## Ni$_{3}$SrO$_{4}$ in P4/mmm, tetragonal
HSE06 results
remark: doubtful: it includes the strain energy of another functional's geometry
heat of formation: -1.59 eV atom⁻¹

## Pd$_{3}$Zn in P6$_{3}$/mmc, hexagonal
PBEsol results
V/N: 14.3 A^3/atom

## FeCoPdNi in P2/m, +1% biaxial strain in the (001) plane, other dimensions held
PBEsol results
magnetization M: 1.38 μB/atom
measured: unstrained Fe0.25Co0.25Ni0.25Pd0.25 (alloy, Fm-3m): saturation moment per atom 1.478 μB (magnetization isotherm at 50 K)

## TiLaNO$_{2}$ in Pmma, orthorhombic
r2SCAN results
remark: doubtful: two programs disagree under PBEsol
m$_{e}$*: 0.50 m_e

## SnH$_{2}$F$_{2}$ in C2/c, monoclinic, pressure: 1 GPa
HSE06+D3 results
remark: doubtful: it relaxed to a cell whose proportions differ from the given one's by over 8%
computed band gap E$_{g}$: 6.70 eV

## Mg$_{2}$BeSeTe$_{2}$ in Imm2, orthorhombic, (010) biaxial strain, ε$_{∥}$ = +2.4%, ε$_{⊥}$ = 0
r2SCAN results
E$_{onset}$ (α = 10 μm⁻¹): 3.925 eV
spectral reflectance at 589 nm: 18.79 %
optical constant n at 589 nm: 2.530
optical extinction coefficient at a wavelength of 589 nm: 0.000
optical constant n at 193 nm: 1.932
optical extinction coefficient at a wavelength of 193 nm: 2.328

## V$_{2}$Ta in Cmmm, orthorhombic
PBEsol results
heat of formation: 0.04 eV atom⁻¹

## Pt$_{2}$Co$_{7}$Y$_{3}$ in R$\bar{3}$m, rhombohedral
rev-vdW-DF2 results
magnetization M: 0.65 μB/atom

## PtCr in P4/mmm, tetragonal, -1% [001] uniaxial strain
mBEEF results
density of electronic states g(E) within roughly 0.4 eV on either side of the Fermi level: 0.995 states/eV per atom
highest spin moment of any atom: 2.846 μ_B
energy relative to the unstrained structure: 1.456 meV per atom
σ (uniaxial, tension positive): -3.063 GPa
measured: unstrained PtCr (CuAu (L1_0) type, P4/mmm): ordered moment 2.24 μB (for Cr, 298 K, neutron diffraction)

## WMo$_{2}$V$_{8}$Hf in P3m1, trigonal
optPBE-vdW results
density of electronic states g(E) within roughly 0.4 eV on either side of the Fermi level: 0.836 states/eV per atom

## OsRuRh8 in P2/m
LDA results
computed band gap E$_{g}$: 0.00 eV

## Li in I4/mmm, tetragonal
PBEsol results
density of electronic states g(E) within roughly 0.4 eV on either side of the Fermi level: 0.476 states/eV per atom
Voigt–Reuss–Hill shear modulus: 4.66 GPa
Young's modulus (Voigt–Reuss–Hill average): 12.54 GPa
elastic modulus C$_{11}$: 28.52 GPa
elastic modulus C$_{12}$: 1.53 GPa
elastic modulus C$_{13}$: 11.17 GPa
measured: Li (Im-3m): shear modulus 4.4 GPa (Voigt-Reuss-Hill average of measured elastic constants), Young's modulus 12 GPa

## InRh$_{2}$V$_{2}$ in I4/mmm, tetragonal, cell parameters taken from Ta$_{2}$Rh$_{2}$In
PBEsol results
density of electronic states g(E) within roughly 0.2 eV on either side of the Fermi level: 0.970 states/eV per atom

## SnAs$_{4}$Se$_{7}$ in P$\bar{3}$m1, trigonal
BEEF-vdW results
V/N: 25.7 A^3/atom

## BaIn2O4 in R-3m
vdW-DF2 results
m$_{e}$*: 0.33 m_e

## VNiO$_{4}$ in P2/c, monoclinic, -0.75% [010] uniaxial strain
HSE06 results
highest spin moment of any atom: 0.936 μ_B

## LiK$_{2}$Rb$_{3}$P$_{2}$ in R$\bar{3}$m, rhombohedral
mBJ results
remark: doubtful
harmonic mean of the directional hole effective masses: 2.266 m_e

## NiCo$_{3}$Lu$_{2}$Si$_{4}$ in C222, orthorhombic
PET-OMat-S (machine-learned potential) results
V/N: 14.3 A^3/atom

## GaScB$_{2}$O$_{6}$ in R$\bar{3}$, rhombohedral
r2SCAN results
θ$_{D}$^el: 776.9 K

## IrTi$_{3}$ in P4/mmm, tetragonal
PBEsol results
density of electronic states g(E) within roughly 0.2 eV on either side of the Fermi level: 1.511 states/eV per atom
Fermi-surface average of v$_{F}$: 2.821 10⁵ m/s
Voigt–Reuss–Hill shear modulus: 68.00 GPa
Young's modulus (Voigt–Reuss–Hill average): 181.1 GPa
energy relative to the Pm$\bar{3}$n phase: 56.38 meV per atom
Poisson's ratio ν$_{H}$ in the Hill approximation: 0.332

## GeSeTe in P21/m
HSE06 results
remark: doubtful: it includes the strain energy of another functional's geometry
heat of formation: -0.07 eV atom⁻¹

## Sr$_{2}$TeSeV$_{4}$O$_{16}$ in C2/m, monoclinic, pressure: 3 GPa
r2SCAN results
V/N: 14.1 A^3/atom

## Cu2ZnSiS4 in Pmn21, +3% uniaxial strain along [010]
MACE-MPA-0 (machine-learned potential) results
energy relative to the unstrained structure: 4.205 meV per atom
σ (uniaxial, tension positive): 2.430 GPa

## Ag4CuNiSn2 in Pm
PET-OMat-S (machine-learned potential) results
V/N: 17.6 A^3/atom